Computed values

SevenNet-l3i5 (machine-learned potential) predicts that VTl2CS (space group P-6m2) has a volume of 19.1 Å³/atom.

DFT (PBEsol) gives a (001) slab of bronze-phase TiO2 (film thickness 6.3 Å) an electron affinity of 4.37 eV. Experiment gives TiO2 (phase not stated) an electron affinity of 4 eV.

SevenNet-0 (machine-learned potential) gives Zn3MgO4 (space group Pm-3m) a volume of 10.1 Å³/atom.

rSCAN gives a (110) slab of chalcopyrite SnZnAs2 (film thickness 4.1 Å) (remark: doubtful: it includes the strain energy of another functional's geometry) a surface energy of 0.55 J/m2.

PBEsol+D3(BJ) gives a sheet of CuI (space group P3m1) (2 layers) an ionization energy of 4.66 eV. As measured, CuI (F-43m) has an ionisation energy of 6 eV (photoemission threshold).

PET-OMAD-S (machine-learned potential) predicts that InSc4N5 (space group C2/m) (remark: without LO-TO splitting) has a top optical phonon of 596 cm-1.

PBE+rVV10L gives Ni2AsBi (space group P-6m2) (remark: doubtful: it includes the strain energy of another functional's geometry) an energy of formation of -0.10 eV/atom.

AM05 gives Pb substituting for Al (site 3 of 3) in GaAl3As4 (space group R3m) (1 in 12) (remark: doubtful) a calculated widest gap near the Fermi level of 0.319 eV. When undoped Ga0.25Al0.75As (alloy, F-43m) is measured, the band gap is 2.0 eV (300 K, indirect, Schottky barrier photoresponse).

DFT (r2SCAN) predicts that a (110) film of GaP (about 10 Å thick, with Sb for the outermost P) has an ionization energy of 4.25 eV.

DFT (PBEsol) gives substitutional Sb on the Si site (SbSi) (next to 4 Si and 4 Ti) in Ti3ZrSi8 (space group Amm2) (1 of 24 replaced) a density of states within about 0.4 eV of the Fermi level of 0.332 states/eV per atom.

DFT (PBE) predicts that Ca2Si3C (space group R32) has a lattice constant a of 8.368 Å, a lattice constant c of 10.68 Å, a density of 2.715 g/cm³, a mean distance to the nearest neighbour of 2.310 Å and a mean distance from C to its 3 nearest neighbours of 1.972 Å.

PBE+D3(BJ) predicts that a (001) slab of rock-salt InAs (film thickness 8.6 Å) (remark: doubtful: it includes the strain energy of another functional's geometry) has a surface energy of 0.62 J/m2. When InAs (F-43m) is measured, the surface energy is 0.43 J/m² (single crystal, (110) face, indentation).

DFT (PBE) gives the (0001) surface of beta-Sn3N4 (space group P63/m) (6.9 Å film) an electron affinity of 5.54 eV.

HSE06@PBE gives a sheet of Ge4SSe3 (space group Pmc21) (1 layer) an electron affinity of 3.09 eV.

rev-vdW-DF2 gives substitutional Fe on the W site (FeW) (next to 6 Se) in W2SSe3 (space group P3m1) (dopant: Fe, 12.5%) a net spin moment of the cell of 2.003 μB and a largest spin moment on one atom of 1.827 μB.

PW91 gives the (11-20) surface of hexagonal WC (space group P-6m2) (8.8 Å film) (remark: doubtful: it includes the strain energy of another functional's geometry) a surface energy of 3.74 J/m2. In experiments on WC (P-6m2), the mean surface energy is 2.8 J/m².

DFT (PBE) gives a (110) slab of L10 ZnNi (film thickness 7.7 Å) a density of states within about 0.2 eV of the Fermi level of 0.536 states/eV per atom.

DFT (PBEsol) gives TiZrN2 (space group R-3m) a lattice constant a of 3.108 Å and a lattice constant c of 15.16 Å.

DFT (PBEsol) gives a neutral O vacancy (VO) (site 1 of 2) in Sn2ZnMgO6 (space group R3) (40 atoms per supercell) a mean outward shift of the defect site's first shell of neighbours of 0.028 Å and a largest shift of a host atom of 0.255 Å.

DFT (PBE) gives In substituting for Ni (site 1 of 2) in FeNi5Ga2N2 (space group I4/mmm) (10% In) a density of states within about 0.4 eV of the Fermi level of 0.551 states/eV per atom, a spin polarisation near the Fermi level of -11.76 %, a net spin moment of the cell of 4.524 μB and a largest spin moment on one atom of 2.147 μB.

DFT (PBE) predicts that the (110) surface of rock-salt NbC (space group Fm-3m) (9.4 Å film) has a work function of 3.76 eV. Measurements on NbC (Fm-3m) find a work function of 4.1 eV.

DFT (PBEsol) gives substitutional Hf on the Lu site (HfLu) in GeLuScTiO6 (space group R3) (1 of 4 replaced) a net spin moment of the cell of 1 μB and a largest spin moment on one atom of 0.246 μB.

DFT (PBE) gives a (11-20) slab of NiLiOS (space group R3m) (film thickness 6.1 Å) a work function of 4.68 eV.

DFT (PBE) gives a (110) film of HfC (about 10 Å thick, with Ti for the outermost Hf) a density of states within about 0.2 eV of the Fermi level of 0.321 states/eV per atom.

DFT (PBEsol) predicts that PdPtSe4 (space group P2_1/c) has a lattice constant a of 7.809 Å, a lattice constant b of 5.730 Å, a lattice constant c of 5.862 Å, a density of 7.818 g/cm³, a mean distance to the nearest neighbour of 2.421 Å and a β of the conventional cell of 90.79 °.

DFT (r2SCAN) predicts that a neutral Zn vacancy (6-fold site) in Zn2TiO4 (space group P4322) (28-atom cell) has a calculated widest gap near the Fermi level of 2.994 eV and a calculated gap between filled and empty levels of 0.000 eV. In the lab, undoped Zn2TiO4 (cubic inverse spinel, Fd-3m) shows an optical gap of 3.56 eV (direct Tauc plot, phase assigned within multiphase powder, diffuse reflectance Tauc plot).

PET-OMat-S (machine-learned potential) predicts that a (10-10) slab of Sn2AuLi (space group P-3m1) (film thickness 7.5 Å) has a surface energy of 0.46 J/m2.

DFT (PBEsol) predicts that BiIn2Ni6Sb (space group P2) has a lattice constant a of 4.159 Å, a lattice constant b of 7.303 Å and a lattice constant c of 5.128 Å.

DFT (r2SCAN) predicts that a (110) slab of α-CsCl (space group Pm-3m) (film thickness 23.0 Å) has an ionization energy of 5.72 eV. Measurements on CsCl (Pm-3m) find an ionisation energy of 7.71 eV (photoelectric threshold).

SCAN predicts that a (001)-oriented slab of NbWSi4 (≈12-Å-thick layer) has a density of states within about 0.2 eV of the Fermi level of 0.344 states/eV per atom.

DFT (PBEsol) predicts that a neutral Zn antisite on the Ge site (ZnGe) in ZnGeN2 (space group P3m1) (36-atom simulation cell, with respect to the elemental phases) has a defect formation energy of 0.40 eV.

DFT (PBE) gives SiGe4C3 (space group P-43m) a density of 5.043 g/cm³, a mean distance to the nearest neighbour of 2.096 Å, a lattice constant a of 4.888 Å, a mean distance from Si to its 4 nearest neighbours of 2.262 Å and a mean distance from Ge to its 4 nearest neighbours of 2.120 Å.